Calculated properties

With r2SCAN+SOC, we obtain for a neutral nickel monovacancy (V_Ni) in Mo7Ni (Im-3m, cubic) (calculated in a cell of 32 atoms) (remark: doubtful: the average over energy may be far from the value at the Fermi level itself, and can even change the other way) a density of states within about 0.4 eV of the Fermi level of 0.819 states/eV per atom.
With HSE06, we obtain for the (110) surface of post-perovskite magnesium metasilicate (slab thickness = 7.7 Å) a surface energy of 1.67 J/m².
Calculations on B3CNi8 (P422, tetragonal) with BEEF-vdW yield a density of states within about 0.4 eV of the Fermi level of 0.662 states/eV per atom.
Calculations on Ir substituting for Ni in B2 NiAl (Pm-3m) (1 in 16) with vdW-DF-cx (remark: doubtful: it includes the strain energy of another functional's geometry) yield a substitution energy of -0.43 eV.
With HSE06, we obtain for a neutral osmium monovacancy (V_Os) in NbOsSb (F-43m, cubic) (calculated in a cell of 24 atoms) a calculated gap between filled and empty levels of 0.000 eV.
Calculations on uranium oxyselenide (P4/nmm, tetragonal) with r2SCAN yield a largest spin moment on one atom of 2.017 μB. Measurements on it find an ordered moment of 2.2 μB (tetragonal, for U, neutron diffraction).
With r2SCAN, we obtain for the (010) surface of Au3In4Sb2 (Immm) (4.7 Å film) a surface energy of 0.46 J/m².
Calculations on a neutral O interstitial in Ge4STe3 (Cm) (32-atom cell) with HISS+SOC yield a calculated widest gap near the Fermi level of 0.404 eV and a calculated gap between filled and empty levels of 0.404 eV.
With PBEsol, we obtain for a neutral Hf vacancy in HfPtGe (P31m) (27-atom cell) a density of states within about 0.4 eV of the Fermi level of 0.433 states/eV per atom.
With SCAN+rVV10, we obtain for a neutral Pd-on-S antisite in PdV2S2Se4 (C2/m) (27-atom cell) a density of states within about 0.4 eV of the Fermi level of 0.324 states/eV per atom.
Calculations on neutral aluminum on the zirconium site (Al_Zr) in Al3CoNiPtZr3 (P3, trigonal) (supercell size: 27 atoms, reference: pure elements) with r2SCAN+rVV10 yield a formation energy of 1.10 eV.
Calculations on Ca3N8Nb3Ta (R-3m, rhombohedral) with HSE06 yield a bulk modulus of 188 GPa.
With HSE06+D3(BJ), we obtain for substitutional phosphorus on the selenium site (P_Se) (site 4 of 4) in 6R-tantalum diselenide (x_P = 6.25%) (remark: doubtful: the cells may differ in a second way, such as a distortion that only some of them made, so their differences needn't come from the stated change) a density of states within about 0.4 eV of the Fermi level of 0.381 states/eV per atom.
Calculations on ordered Cd0.25Zn0.75S0.25Te0.75 (Pm, monoclinic) with AM05 yield a calculated widest gap near the Fermi level of 0.771 eV and a calculated gap between filled and empty levels of 0.771 eV.
With PBEsol+DMFT, we obtain for a (001) film of AlPd2 (thickness of about 15 Å, with substitution of the outermost Pd by Pt) a largest lasting moment of a d shell in the paramagnet of 0.005 μB, a largest instantaneous moment of a d shell of 0.653 μB and a mass enhancement of the quasiparticles of 1.005.
With r2SCAN, we obtain for the (001) surface of clinopyroxene CaZnGe2O6 (C2/c) (7.9 Å film) an ionization potential of 6.79 eV.
With LDA, we obtain for AuCuIr6Y8 (I4/mmm, tetragonal) (remark: doubtful: it includes the strain energy of another functional's geometry) a formation energy of -0.73 eV per atom.
Calculations on TiTaMoRh (F-43m) with PBEsol yield a density of states within about 0.2 eV of the Fermi level of 0.484 states/eV per atom, a mean Fermi velocity of 3.476 10⁵ m/s, a shear modulus (Hill average) of 104.8 GPa, a Young's modulus (Hill average) of 273.1 GPa, an elastic constant C11 of 416.9 GPa and an elastic constant C12 of 138.9 GPa.
Calculations on the (110) surface of GeIrTa (F-43m, cubic) (slab thickness = 10.5 Å) with HSE12s yield a calculated band gap of 0.00 eV. Experiment gives bulk GeIrTa (cubic half-Heusler (LiAlSi-type), F-43m) a band gap of 1.64 eV (ceramic, 300 K, UV-vis diffuse reflectance).
Calculations on the (10-10) surface of TiFeP (P-62m) (15.3 Å film) with PET-OMat-S (machine-learned potential) yield a surface energy of 2.33 J/m².
Calculations on a neutral carbon self-interstitial (C_i) in CN2NbTi2 (I4/mmm, tetragonal) (supercell size: 30 atoms, reference: pure elements) with PET-OMAD-S (machine-learned potential) yield a formation energy of 5.10 eV.
Calculations on the (311) surface of purple plague (AuAl2) (slab thickness = 16.3 Å) with LDA yield a density of states within about 0.2 eV of the Fermi level of 0.410 states/eV per atom.
Calculations on Ca2Se4Sn (Pbam, orthorhombic) with PBEsol yield a lowest optical phonon at the zone centre (negative if imaginary) of 47.07 cm⁻¹.
With r2SCAN-L, we obtain for neutral zirconium on the rhodium site (Zr_Rh) in MoRhZr2 (Fm-3m, cubic) (supercell size: 32 atoms, reference: pure elements) a formation energy of 1.84 eV.